When InAlPAs in P-4m2 is calculated with SG4, the average volume per atom is 23.9 Å^3/atom.

When antifluorite dicalcium germanide is calculated with DFT-PBEsol, the average volume per atom is 30.0 Å^3/atom. When Ca2Ge (P63mc) is measured, the volume is 31.39 Å³/atom (diffraction).

We ran PET-OMat-S (machine-learned potential) on AlB2N3 in P3m1 (under 10 GPa) and found that its average volume per atom is 7.2 Å^3/atom.

When Nb3Fe in Fm-3m is calculated with DFT-r2SCAN (remark: doubtful: a missing or small moment may come from starting with too little spin, or none), the average volume per atom is 15.8 Å^3/atom.

We ran r2SCAN+rVV10 on Ir2NiAgAl4 in Cmmm and found that its average volume per atom is 13.6 Å^3/atom.

We ran vdW-DF-cx on Sc4Te3SeS3 in C2 and found that its average volume per atom is 23.7 Å^3/atom.

We ran SCAN on Fe3Al (triiron aluminide) in Fm-3m (ε_biax = -1% in the (001) plane) and found that its average volume per atom is 12.1 Å^3/atom.

We ran r2SCAN+D3(BJ) on AgInGeSe4 in I-4 (+1.5% uniaxial strain along [001]) and found that its average volume per atom is 26.1 Å^3/atom.

When CaScAu2Ga2 in P-3m1 (under 8 GPa) is calculated with vdW-DF3-opt1, the average volume per atom is 17.9 Å^3/atom.

We ran rSCAN on RbK2H2F in I4/mmm and found that its average volume per atom is 22.1 Å^3/atom.

When Mo2W2Se7S in Cm (ε_[001] = -1.5%, uniaxial) is calculated with DFT (LDA), the average volume per atom is 19.1 Å^3/atom.

When CaLaS2 in P4/mmm is calculated with PET-MAD-S 1.6 (machine-learned potential), the average volume per atom is 24.6 Å^3/atom.